Computed values

| Crystal | Symmetry | Functional | Atomic volume [Å3/atom] | experimental value |
|---|---|---|---|---|
| Ti2Ta | I4/mmm | DFT-LDA | 16.3 | - |
| Bi₂₈K₄Pb₁₁Sr₂₈ | No. 195 | r2SCAN+rVV10 | 39.2 | - |
| HgThTeO6 | P212121 | DFT (PBEsol) | 14.6 | - |
| Fe₃Mn₂Ni₃ | No. 123 | r2SCAN meta-GGA | 12.0 | - |
| BiOY₂ | No. 129 | r2SCAN meta-GGA | 22.4 | - |
| Lu₂O₁₂W₃ | No. 15 | r2SCANh | 12.9 | - |
| O₆RhSbSn | No. 65 | r2SCAN meta-GGA | 11.5 | - |
| Ag2BeSnS4 | I-42m | r2SCAN meta-GGA | 21.1 | - |
| AsB₃Se₂ | No. 186 | r2SCAN+rVV10 | 15.4 | - |
| GeLu₄Mo₃O₁₄ | No. 146 | r2SCAN+U | 11.8 | - |
| 3R-S₂W | - | r2SCAN+rVV10 | 18.1 | volume 17.74 Å³/atom (diffraction) |
| ordered LiMg₀.₅Hg₀.₅ | No. 225 | r2SCAN meta-GGA | 17.6 | - |
| Fe₄Ga₁₁Ge | No. 10 | r2SCAN meta-GGA | 15.6 | - |
| NdMgSb2 | Pbcm | optB86b-vdW | 27.1 | - |
| LiSiSe | P-3m1 | r2SCAN+rVV10 | 20.5 | - |
| Cu2O | Fd-3m | r2SCAN meta-GGA | 24.5 | Cu2O (Pn-3m): volume 12.97 Å³/atom (diffraction) |
| Se₆TaTlW₂ | No. 189 | r2SCAN+rVV10 | 24.7 | - |
| CdGa2SnP4 | I-42m | HSE06+D3 | 22.0 | - |
| Fe₂O₃ | No. 12 | HSE06 hybrid DFT | 11.0 | Fe2O3 (R-3c): volume 10.06 Å³/atom (diffraction) |
| Cu₅Rb₃Se₅ | No. 20 | DFT (PBEsol) | 29.5 | - |
| ClISn | No. 31 | rev-vdW-DF2 | 33.4 | - |
| CrNbO₄ | No. 113 | r2SCAN+U | 10.9 | - |
| AsZn | No. 14 | HSE06 hybrid DFT | 20.8 | AsZn (Pbca): volume 19.46 Å³/atom (100 K, diffraction) |
| BaHf₄O₁₂Pd₃ | No. 204 | r2SCAN+rVV10 | 12.2 | - |